Simulation summary

HSE06 predicts that Rb$_{2}$NaMnF$_{6}$ in I4/mmm, tetragonal has a lattice constant a of 5.935 Å, a lattice constant c of 8.791 Å, a density of 3.891 g/cm³, a mean distance to the nearest neighbour of 2.177 Å and a shortest distance between two atoms of 1.864 Å. When it is measured, a = 5.915, c = 8.66 Å (diffraction).
HSE06 gives niobium-site vanadium in monoclinic wolframite ScNbO$_{4}$ (25% V doping) a lattice constant a of 4.778 Å, a lattice constant b of 5.645 Å, a lattice constant c of 5.033 Å, a mean distance from the doped site to its 6 nearest neighbours of 1.905 Å and a change in volume per atom of -2.160 %.
r2SCAN gives Lu substituting for La in La2Ir4CuP3 in P-4m2 (1 in 6) a lattice constant a of 4.119 Å, a lattice constant c of 9.878 Å, a mean distance from the doped site to its 16 nearest neighbours of 3.140 Å and a change in volume per atom of -1.246 %.
r2SCAN gives oxygen-site fluorine (next to 4 Mg and 2 Ni) in MgNiO$_{2}$ in Pmmm, orthorhombic (1 of 24 replaced) a lattice constant a of 2.962 Å, a lattice constant b of 2.964 Å, a lattice constant c of 4.192 Å, a mean distance from the doped site to its 6 nearest neighbours of 2.185 Å and a change in volume per atom of 1.054 %.
r2SCAN gives MgB$_{2}$C$_{2}$ in Pnnm, orthorhombic a lattice constant a of 4.617 Å, a lattice constant b of 7.201 Å and a lattice constant c of 2.765 Å.
r2SCAN gives Al substituting for Hg in Cs2HgF5 in P4/mmm (1 in 4) a lattice constant a of 6.436 Å, a lattice constant c of 4.404 Å, a mean distance from the doped site to its 6 nearest neighbours of 1.827 Å and a change in volume per atom of -2.355 %.
r2SCAN predicts that RhPtNi$_{2}$ in I-4m2, tetragonal has a lattice constant a of 3.679 Å, a lattice constant c of 7.569 Å, a density of 13.46 g/cm³, a mean distance to the nearest neighbour of 2.602 Å and a shortest distance between two atoms of 2.602 Å.
PBEsol gives arsenic-site tin (next to 6 In) in In$_{5}$AlAs$_{3}$Sb$_{3}$ in Amm2, orthorhombic (1 of 12 replaced) a lattice constant a of 17.36 Å, a lattice constant b of 5.746 Å, a lattice constant c of 5.924 Å, a mean distance from the doped site to its 6 nearest neighbours of 2.982 Å and a change in volume per atom of 0.719 %.
r2SCAN gives Bi substituting for Pb in NaPbIrH6 in F-43m (1 in 4) a lattice constant a of 7.405 Å, a mean distance from the doped site to its 12 nearest neighbours of 2.591 Å and a change in volume per atom of -1.056 %.
r2SCAN predicts that zirconium-site tungsten in Zr$_{2}$InN MAX phase (1 of 16 replaced) has a lattice constant a of 3.266 Å, a lattice constant c of 14.90 Å, a mean distance from the doped site to its 3 nearest neighbours of 2.217 Å and a change in volume per atom of -1.580 %.
HSE06 predicts that K$_{2}$VCl$_{3}$F in Immm, orthorhombic (remark: not the ground state) has a lattice constant a of 4.159 Å, a lattice constant b of 5.001 Å and a lattice constant c of 16.10 Å.
r2SCAN gives Hg substituting for Cd (next to 4 S) in Cd2Zn4S5Se in Pm (1 in 4) a lattice constant a of 6.901 Å, a lattice constant b of 3.941 Å, a lattice constant c of 9.663 Å, a mean distance from the doped site to its 4 nearest neighbours of 2.543 Å and a change in volume per atom of 0.172 %.
r2SCAN gives Mg2Zn5Te7 in Imm2 a lattice constant a of 4.383 Å, a lattice constant b of 30.78 Å and a lattice constant c of 6.229 Å.
HSE06 predicts that aluminum-site mercury in MgAl$_{2}$O$_{4}$ in Cmcm, orthorhombic (1 of 12 replaced) has a lattice constant a of 2.821 Å, a lattice constant b of 9.285 Å, a lattice constant c of 9.445 Å, a mean distance from the doped site to its 6 nearest neighbours of 2.174 Å and a change in volume per atom of 4.102 %.
r2SCAN gives WSb$_{2}$S in C2/m, monoclinic a lattice constant a of 18.50 Å, a lattice constant b of 3.221 Å, a lattice constant c of 6.548 Å, a density of 7.842 g/cm³, a mean distance to the nearest neighbour of 2.615 Å and a β of the conventional cell of 94.35 °.
r2SCAN gives UTcC2 in Pnma a lattice constant a of 5.590 Å, a lattice constant b of 3.155 Å, a lattice constant c of 11.01 Å, a density of 12.31 g/cm³, a mean distance to the nearest neighbour of 2.169 Å and a shortest distance between two atoms of 2.091 Å. In experiments on UTcC2 (Pnma), a = 5.4, b = 3.22, c = 10.9 Å (on the paper's own axes).
r2SCAN gives gallium-site aluminum in In$_{2}$GaP$_{3}$ in P2$_{1}$, monoclinic (1 of 4 replaced) a lattice constant a of 4.051 Å, a lattice constant b of 6.673 Å, a lattice constant c of 10.77 Å, a mean distance from the doped site to its 4 nearest neighbours of 2.396 Å and a change in volume per atom of 0.048 %.
r2SCAN gives silicon-site arsenic (site 3 of 3) in La$_{2}$Pt$_{3}$InSi$_{4}$ in C222, orthorhombic (1 of 12 replaced) a lattice constant a of 6.104 Å, a lattice constant b of 6.103 Å, a lattice constant c of 10.35 Å, a mean distance from the doped site to its 5 nearest neighbours of 2.793 Å and a change in volume per atom of 1.107 %.
r2SCAN predicts that tantalum-site titanium in hexagonal TaB$_{2}$ (1 of 8 replaced) has a lattice constant a of 3.084 Å, a lattice constant c of 3.292 Å, a mean distance from the doped site to its 12 nearest neighbours of 2.408 Å and a change in volume per atom of -0.816 %.
r²SCAN+D3(BJ) gives NbWS$_{4}$ in P1, triclinic a lattice constant a of 5.639 Å, a lattice constant b of 6.335 Å and a lattice constant c of 6.527 Å.
r2SCAN predicts that aluminum-site titanium (next to 2 As and 2 P) in Al$_{3}$PAs$_{2}$ in Imm2, orthorhombic (1 of 15 replaced) has a lattice constant a of 3.990 Å, a lattice constant b of 11.94 Å, a lattice constant c of 5.594 Å, a mean distance from the doped site to its 4 nearest neighbours of 2.493 Å and a change in volume per atom of 0.829 %.
r2SCAN predicts that Ba2MoO6Ti in I4/mmm has a lattice constant a of 5.681 Å and a lattice constant c of 8.035 Å.
PBEsol gives tungsten-site scandium (site 1 of 2) in monoclinic WO$_{3}$ in P2$_{1}$/c, monoclinic (1 of 8 replaced) a lattice constant a of 7.712 Å, a lattice constant b of 7.645 Å, a lattice constant c of 10.92 Å, a mean distance from the doped site to its 6 nearest neighbours of 2.042 Å and a change in volume per atom of 3.908 %.
r2SCAN predicts that selenium-site tellurium (next to 6 Pb) in MgPb$_{2}$Se$_{3}$ in P-3m1, trigonal (1 of 12 replaced) has a lattice constant a of 4.207 Å, a lattice constant c of 10.53 Å, a mean distance from the doped site to its 6 nearest neighbours of 3.146 Å and a change in volume per atom of 1.598 %.